Calculations on wurtzite BP with PW91 (remark: without LO-TO splitting) yield a highest phonon wavenumber at q = 0 (without LO–TO splitting) of 796 cm-1. In the lab, BP (zinc blende, F-43m) shows a highest zone-centre phonon of 794 cm⁻¹ (300 K, Raman scattering).

Calculations on CdTaSb<sub>2</sub> (P3m1) with DFT (PBE) yield a density of states N(E) averaged over approximately E<sub>F</sub> ± 0.2 eV of 0.880 states/eV per atom and an average electron speed at the Fermi level of 1.663 10⁵ m/s.

With PET-MAD-S 1.6+D3(BJ) (machine-learned potential), we obtain for In4Al2N4AsP (Cm) (+2% uniaxial strain along [010]) a cell volume per atom of 17.1 Å3/atom.

Calculations on Ta3NbO10 (Pm) (+0.8% biaxial strain in the (001) plane) with DFT-LDA yield a CBM effective mass of 0.58 mₑ.

Calculations on NaInOS (Pmm2) with WC (remark: doubtful: the gap is so narrow that the bands may be crossed or inverted) yield a computed bandgap of 0.07 eV.

With DFT (PBE), we obtain for ScAu2FeO4 (P-3m1) (remark: not the ground state) a ρ of 8.592 g/cc, an average distance from each atom to its closest neighbor of 2.064 Å, a length of lattice vector a of 3.181 Å, a c lattice constant of 12.32 Å and a mean distance d<sub>avg</sub> of the 6 nearest atoms from the Fe site of 2.093 Å.

With hybrid DFT (HSE06), we obtain for Sr<sub>3</sub>GaNbO<sub>7</sub> (I4mm) a computed bandgap of 1.69 eV.

With PET-MAD-S 1.6 (machine-learned potential), we obtain for ZrTi2N3 (I4/mmm) (-2% biaxial strain in the (001) plane) a cell volume per atom of 10.2 Å3/atom.